We ran DFT (LDA) on WZrSe4 (P-6m2) (on the lattice of WMoSe4) and found that its DOS near EF (about ±0.2 eV) is 0.376 states/eV per atom.
When ordered In0.5GaAl0.5O3 (Cm, monoclinic) is calculated with PBE+D3(BJ) (remark: doubtful: it includes the strain energy of another functional's geometry), the enthalpy of formation is -2.0 eV atom⁻¹.
We ran DFT (PBEsol) on Al3Cu2Ir (Fmm2, orthorhombic) and found that its volume per atom is 14 Å^3/atom.
We ran PBE+D3(BJ)+SOC on a sheet of InTe (remark: without LO-TO splitting) and found that its highest optical phonon frequency at Γ is 202 cm⁻¹.
We ran Buckingham (force field) on rutile TiO2 (P4_2/mnm, tetragonal) (under 10 GPa) and found that its volume per atom is 10 Å^3/atom. When TiO2 (P42/mnm) at ambient pressure is measured, the volume is 10.40 Å³/atom (diffraction).
We ran CHGNet 0.3.0+D3(BJ) (machine-learned potential) on Cd2SeSO8 (Amm2, orthorhombic) (biaxially strained by +1.6% in the (001) plane, cell otherwise fixed) and found that its strain-induced change in total energy is 3.113 meV per atom and its ⟨σ∥⟩ (tension positive) is 2.161 GPa.
We ran DFT (PBE) on ZrSiC2 (P3m1, trigonal) and found that its density ρ is 4.426 g cm⁻³, its mean nearest-neighbor separation is 2.000 angstrom, its cell parameter a is 3.333 angstrom, its lattice parameter c is 16.76 angstrom and its average nearest-neighbor distance at the 4-coordinate Zr site is 2.148 angstrom.
When ordered In1.5Al0.5AuSb3 (C222, orthorhombic) is calculated with PBE+D3, the calculated E_gap is 0.0 eV.
When Si2CN4 (Aea2, orthorhombic) (+1% (001) biaxial strain) is calculated with DFT (PBE) (remark: doubtful), the harmonic average of the effective mass of holes over crystal directions is 1.984 m0.
We ran DFT (PBEsol) on Au3K2 (Immm, orthorhombic) (+2.4% (001) biaxial strain) and found that its volume per atom is 27 Å^3/atom. When unstrained Au3K2 (Immm) is measured, the volume is 27.04 Å³/atom (diffraction).
When AlCoMnNb (F-43m, cubic) is calculated with MACE-MPA-0 (machine-learned potential), the polycrystalline shear modulus in the Voigt-Reuss-Hill approximation is 95.50 GPa, the VRH Young's modulus is 242.5 GPa, the C11 is 271.6 GPa, the C12 is 127.7 GPa and the C44 is 115.4 GPa.
When delta-TiH2 (Fm-3m) (at 9 GPa) is calculated with DFT (PBE), the DOS near EF (about ±0.2 eV) is 0.551 states/eV per atom and the average vF is 1.971 10⁵ m/s.